Calculated properties

Ti2BAs [Cmcm] / r²SCAN+SOC / mean density of states in a window of roughly ±0.2 eV centred on E_F 0.431 states/eV per atom
cubic Tl2SnCl6 [Fm-3m], +1.5% biaxial strain in the (001) plane, other dimensions held / DFT (PBEsol) / lowest zone-center optical phonon frequency (negative if imaginary) -36.30 cm^-1 / ⟨ε_∞⟩ 3.924 / polarization-averaged long-wavelength refractive index 1.981 [measured: unstrained Tl2SnCl6 (Fm-3m): refractive index = 1.886 (powder, at 589 nm, grain immersion in white light)]
rhombohedral Ba2IrAl [R3m] / DFT (PBEsol) / mean density of states in a window of roughly ±0.2 eV centred on E_F 0.978 states/eV per atom / average Fermi velocity 2.357 10⁵ m/s
rhombohedral SnGeSe2 [R-3m], +1% uniaxial strain along [11-20] / PET-OMat-S (machine-learned potential) / V/N 25.3 Å³/atom
monoclinic Cd3Pb2Se3TeS [Cm] / HSE06 hybrid DFT / V/N 33.4 Å³/atom
Ti2ZrRuN4 [P-6m2] / r2SCAN meta-GGA / mass per unit volume 6.806 g/cm^3 / mean distance to the closest neighbouring atom 2.143 angstrom / cell length a 2.983 angstrom / cell parameter along the c axis 10.89 angstrom / average Zr-site bond length (6 nearest neighbors) 2.276 angstrom
monoclinic Zr4PdPtNi2Si4 [Pm] / MACE-MPA-0 (machine-learned potential) / bulk elastic modulus 157 GPa
MgNi4Ga3 [R-3m] / MACE-MPA-0 (machine-learned potential) / formation energy from the elements -0.37 eV atom⁻¹